We ran HSE06 on B<sub>6</sub>PAs<sub>3</sub>Sb<sub>2</sub> (P3m1) and found that its calculated widest band gap in the vicinity of the Fermi level is 1.016 eV and its calculated energy gap between occupied and unoccupied states is 1.016 eV.
When Sr<sub>2</sub>HfTe<sub>4</sub> (Pbam) is calculated with HSE06, the calculated widest band gap in the vicinity of the Fermi level is 1.069 eV and the calculated energy gap between occupied and unoccupied states is 1.069 eV.
When ordered Cd<sub>0.5</sub>Zn<sub>0.5</sub>S (Pm) is calculated with TPSSh, the calculated widest band gap in the vicinity of the Fermi level is 2.264 eV and the calculated energy gap between occupied and unoccupied states is 2.264 eV.
We ran HSE06 on MgCdSSe (Cm) and found that its calculated widest band gap in the vicinity of the Fermi level is 2.593 eV and its calculated energy gap between occupied and unoccupied states is 2.593 eV.
We ran HSE06 on a neutral vacancy on the sulfur sublattice (site 1 of 3) in Mg<sub>2</sub>Zn<sub>3</sub>S<sub>3</sub>Te<sub>2</sub> (R3m) (30-atom cell) and found that its calculated widest band gap in the vicinity of the Fermi level is 1.355 eV and its calculated energy gap between occupied and unoccupied states is 1.355 eV.
When SnPt<sub>2</sub>SSe<sub>5</sub> (P3m1) is calculated with HSE06+D3(BJ), the calculated widest band gap in the vicinity of the Fermi level is 0.542 eV and the calculated energy gap between occupied and unoccupied states is 0.542 eV.
We ran HSE06 on a palladium atom occupying a magnesium lattice site in magnesium carbodiimide (R-3m) (1 in 16) (remark: doubtful) and found that its calculated widest band gap in the vicinity of the Fermi level is 2.441 eV.
We ran WC on a selenium atom occupying a nitrogen lattice site in CaBe<sub>2</sub>N<sub>2</sub> (I4/mcm) (1 in 16) and found that its calculated widest band gap in the vicinity of the Fermi level is 2.205 eV and its calculated energy gap between occupied and unoccupied states is 0.000 eV.
We ran PBEsol on a niobium atom occupying a zinc lattice site in orthorhombic zinc germanium dinitride (Pna2<sub>1</sub>) (1 in 8) (remark: doubtful: the moment doesn't fit the electron count, so bands are partly filled on this k-mesh) and found that its calculated widest band gap in the vicinity of the Fermi level is 1.756 eV and its calculated energy gap between occupied and unoccupied states is 0.000 eV. Measurements on undoped ZnGeN2 (Pna21) find a band gap of 3.2 eV (powder, diffuse reflectance at room temperature).
We ran r2SCAN+D3(BJ) on Sb substituting for Cu in delafossite CuAlO2 (R-3m) (1 in 13) and found that its calculated widest band gap in the vicinity of the Fermi level is 0.912 eV and its calculated energy gap between occupied and unoccupied states is 0.393 eV.
When C substituting for N (next to 4 In and 2 Sc) in Sc3In2AlN6 (P2/m) (8.33% C) is calculated with revPBE0, the calculated widest band gap in the vicinity of the Fermi level is 0.711 eV, the calculated energy gap between occupied and unoccupied states is 0.000 eV, the net spin magnetic moment per cell is 1 Bohr magnetons and the largest atomic spin magnetic moment is 0.310 Bohr magnetons.
When a phosphorus atom occupying a tellurium lattice site (next to 4 Cd) in MgCd<sub>5</sub>Te<sub>6</sub> (P2) (1 in 12) is calculated with r2SCAN+SOC, the calculated widest band gap in the vicinity of the Fermi level is 1.254 eV and the calculated energy gap between occupied and unoccupied states is 0.000 eV.
We ran HSE06 on neutral barium on the zinc site in Ba<sub>3</sub>ZnO<sub>4</sub> (R-3c) (32-atom cell) and found that its calculated widest band gap in the vicinity of the Fermi level is 3.460 eV and its calculated energy gap between occupied and unoccupied states is 3.460 eV.
When Bi substituting for Cd (site 1 of 2) in Cd3ZnO4 (Pmn21) (1 in 12) is calculated with HSE06, the calculated widest band gap in the vicinity of the Fermi level is 1.603 eV and the calculated energy gap between occupied and unoccupied states is 0.000 eV. In experiments on undoped Cd3ZnO4 (alloy, Fm-3m), the optical gap is 2.8 eV.
We ran HSE06 on Zn<sub>3</sub>GeTe<sub>2</sub>F<sub>6</sub> (C2) and found that its calculated widest band gap in the vicinity of the Fermi level is 2.893 eV and its calculated energy gap between occupied and unoccupied states is 2.893 eV.
When a silicon atom occupying a phosphorus lattice site (next to 4 Al) in In<sub>3</sub>Al<sub>3</sub>P<sub>2</sub>As<sub>4</sub> (P3m1) (1 in 6) is calculated with DD-RSH-CAM (remark: doubtful: the run may have ended in a false, metastable or unconverged electronic or spin state), the calculated widest band gap in the vicinity of the Fermi level is 1.027 eV, the net spin magnetic moment per cell is 0.000 Bohr magnetons and the largest atomic spin magnetic moment is 0.000 Bohr magnetons.
When a zinc atom occupying a mercury lattice site in stannite Cu<sub>2</sub>HgGeTe<sub>4</sub> (1 in 4) is calculated with HSE06, the calculated widest band gap in the vicinity of the Fermi level is 0.289 eV and the calculated energy gap between occupied and unoccupied states is 0.289 eV.
We ran RS-DDH on an indium atom occupying a magnesium lattice site in ordered Mg<sub>0.25</sub>Zn<sub>0.75</sub>S (Pmm2) (1 in 4) (remark: doubtful: the moment doesn't fit the electron count, so bands are partly filled on this k-mesh) and found that its calculated widest band gap in the vicinity of the Fermi level is 2.401 eV, its calculated energy gap between occupied and unoccupied states is 0.000 eV, its net spin magnetic moment per cell is 0.750 Bohr magnetons and its largest atomic spin magnetic moment is 0.236 Bohr magnetons. As measured, Mg0.25Zn0.75S (alloy, P63mc) has a band gap of 3.95 eV (film, 300 K, optical transmission).
We ran r2SCAN on neutral gallium on the indium site (site 1 of 3) in Sc<sub>2</sub>In<sub>3</sub>GaN<sub>6</sub> (P3m1) (36-atom cell) and found that its calculated widest band gap in the vicinity of the Fermi level is 1.807 eV and its calculated energy gap between occupied and unoccupied states is 1.807 eV.
When an arsenic atom occupying a molybdenum lattice site in α-molybdic oxide (Pnma) (12.5% As) is calculated with GW (G0W0@r2SCAN), the calculated widest band gap in the vicinity of the Fermi level is 2.101 eV and the calculated energy gap between occupied and unoccupied states is 2.101 eV. As measured, undoped MoO3 (orthorhombic layered, Pnma) has a band gap of 3.0 eV.
When CaY<sub>2</sub>ZrO<sub>6</sub> (R3) is calculated with PBEsol, the calculated widest band gap in the vicinity of the Fermi level is 4.597 eV and the calculated energy gap between occupied and unoccupied states is 4.597 eV.
We ran HSE06 on a barium atom occupying a potassium lattice site in KAuCdSe<sub>2</sub> (P-1) (1 in 6) and found that its calculated widest band gap in the vicinity of the Fermi level is 1.978 eV and its calculated energy gap between occupied and unoccupied states is 0.000 eV.
We ran HSE06 on Fe substituting for Ni in NiB2SiO6 (R-3) (1 in 7) (remark: doubtful) and found that its calculated widest band gap in the vicinity of the Fermi level is 3.502 eV.
When S substituting for P (site 3 of 5) in In4Al2P5As (Cm) (1 in 15) is calculated with r2SCAN+D3(BJ)-ATM, the calculated widest band gap in the vicinity of the Fermi level is 1.557 eV and the calculated energy gap between occupied and unoccupied states is 0.000 eV.
When an indium atom occupying a magnesium lattice site in geikielite (magnesium metatitanate) (R-3) (1 in 8) is calculated with r2SCAN+D3(BJ), the calculated widest band gap in the vicinity of the Fermi level is 3.953 eV and the calculated energy gap between occupied and unoccupied states is 0.000 eV. In experiments on undoped MgTiO3 (R-3), the band gap is 3.7 eV (298 K).
When ScGe<sub>2</sub>TaO<sub>8</sub> (I-4) is calculated with DD-r2SCANH, the calculated widest band gap in the vicinity of the Fermi level is 6.041 eV and the calculated energy gap between occupied and unoccupied states is 6.041 eV.
We ran r2SCAN+D3(BJ) on Sb substituting for S in WMoSSe3 (Pmm2) (1 in 8) and found that its calculated widest band gap in the vicinity of the Fermi level is 0.891 eV and its calculated energy gap between occupied and unoccupied states is 0.000 eV.
When a neutral vacancy on the aluminum sublattice (site 3 of 5) in GaAl<sub>5</sub>N<sub>4</sub>P<sub>2</sub> (Cm) (24-atom cell) is calculated with SCAN+rVV10, the calculated widest band gap in the vicinity of the Fermi level is 0.281 eV and the calculated energy gap between occupied and unoccupied states is 0.000 eV.
We ran PBEsol on a cadmium atom occupying a bismuth lattice site in tetragonal scheelite bismuth orthovanadate (1 in 4) and found that its calculated widest band gap in the vicinity of the Fermi level is 2.066 eV and its calculated energy gap between occupied and unoccupied states is 0.000 eV.
We ran B3LYP on a neutral vacancy on the oxygen sublattice in strontium titanium oxide (R-3c) (40-atom cell) and found that its calculated widest band gap in the vicinity of the Fermi level is 2.124 eV, its calculated energy gap between occupied and unoccupied states is 0.000 eV and its largest atomic spin magnetic moment is 0.172 Bohr magnetons. When SrTiO3 (perovskite) is measured, the band gap is 3.2 eV (n-type anode, band-gap light photon energy).
When a neutral vacancy on the tellurium sublattice (site 2 of 3) in Sr<sub>2</sub>GeTe<sub>4</sub> (Ama2) (28-atom cell) is calculated with r2SCAN+SOC, the calculated widest band gap in the vicinity of the Fermi level is 0.675 eV and the calculated energy gap between occupied and unoccupied states is 0.675 eV.
We ran HSE06 on a neutral vacancy on the indium sublattice (site 5 of 6) in In<sub>6</sub>NPAs<sub>4</sub> (Pm) (24-atom cell) and found that its calculated widest band gap in the vicinity of the Fermi level is 0.322 eV and its calculated energy gap between occupied and unoccupied states is 0.000 eV.